First-principles data

Al4TaNb3O16 [Immm], neutral Nb-on-Al antisite (site 2 of 2), 24-atom cell, from the pure elements
functional: LAK
remark: doubtful: it includes the strain energy of another functional's geometry
formation enthalpy: 1.51 eV

(001) ordered Ge₀.₈₇₅Si₀.₁₂₅ surface [#12], 8.0 Å film, hydrogen-capped
functional: GGA-PBE
ionization energy: 4.10 eV

Fe2AsI [P4mm]
functional: DFT-LDA
net magnetization: 1.22 Bohr magnetons per atom

GaAl₂B₃N₆ [#8], neutral V_B (site 3 of 3), 36-atom cell
functional: GGA-PBEsol
remark: doubtful: the moment doesn't fit the electron count, so bands are partly filled on this k-mesh
total magnetization of the cell: 2.083 μ_B
maximum atom-resolved spin moment: 0.497 μ_B

In4GaP5 [Imm2], (100) surface, 8.2 Å film
functional: GGA-PBEsol
γ_surf: 0.69 J m-2

lonsdaleite (C) [#194], (101̄1)-oriented surface, 8.7 Å film, hydrogen-capped
functional: PBE+D3
theoretical band-gap energy: 2.44 eV
expt.: bulk C (phase not stated): band gap = 5.47 eV (300 K)

Y₄P₂S₃ [#215]
functional: GGA-PBEsol
theoretical band-gap energy: 0.28 eV

(110) beta-Zn₂V₂O₇ surface [#12], 15.1 Å film
functional: r2SCAN meta-GGA
γ_surf: 0.51 J m-2

Ti₂CrN₃ [#164], W_Ti, 12.5% W
functional: GGA-PBE
unit-cell parameter a: 3.009 Å
c: 7.206 Å
average bond length at the dopant site (6 nearest neighbors): 2.148 Å
relative change in volume per atom: 0.977 %

Ti3NbSi8 [Amm2], As substituting for Si (next to 2 Nb, 4 Si and 2 Ti), 12.5% As
functional: r2SCAN meta-GGA
DOS within ~0.4 eV of E_F: 0.399 states/eV per atom

PbSb2O6-type CaSb₂O₆ [#162]
functional: HSE06@PBE
theoretical band-gap energy: 4.59 eV
expt.: band gap = 3.6 eV (layered structure)

MgIn₂ [#12]
functional: DFT-LDA
DOS within ~0.2 eV of E_F: 0.406 states/eV per atom
avg. Fermi velocity v_F: 11.54 10⁵ m/s

PdSn₄, (110)-oriented film, about 8 Å thick, with Pb for the outermost Sn
functional: BLYP
work function φ: 3.62 eV

SrHfSb₂Te₂ [#25], S_Te (13-fold site), under -0.75% of biaxial strain in the (100) plane (on the ordered crystal's own axes), 1 in 8
functional: GGA-PBEsol
theoretical E_LUMO − E_HOMO: 0.000 eV

YLuO₃ [#164]
functional: PET-OMAD-S (machine-learned potential)
volume per atom: 12.8 Å3/atom

Cs₂O [#166]
functional: HSE06@PBE
theoretical direct band gap: 2.333 eV
expt.: smallest direct gap = 2.2 eV (powder, 4.2 K, optical absorption)